CsPbCO3F (space group P-6m2, #187) by HSE → calculated minimum direct band gap 5.018 eV
1T-NbSe2 (space group P-3m1, #164) by HSE06+D3(BJ) → volume per atom 20 Å^3/atom; vs measured: NbSe2 (P-6m2): volume 22.24 Å³/atom (diffraction)
RbKAg2Te2 (rubidium potassium silver telluride) (space group P-3m1, #164) by B1WC → volume per atom 32 Å^3/atom
Li7TaO6 (lithium tantalum oxide) (space group R3, #146), -1.2% strain applied along the [0001] axis by WC → volume per atom 9 Å^3/atom
Pd2In3 intermetallic (space group P-3m1, #164) by r²SCAN → volume per atom 20 Å^3/atom
WO3 (tungsten oxide) (space group P-421m, #113), -2.25% isotropic strain within the (100) plane by rVV10 → average in-plane stress (σ_xx + σ_yy)/2 (tensile > 0) -1.921 GPa
KLuPo2 (space group P63/mmc, #194) by vdW-DF-C09 → calculated band gap 1.0 eV
Pt2PdGa intermetallic (space group P4/mmm, #123) by PET-OMat-S (machine-learned potential) → lowest zone-centre optic mode frequency (negative when imaginary) 60.82 cm⁻¹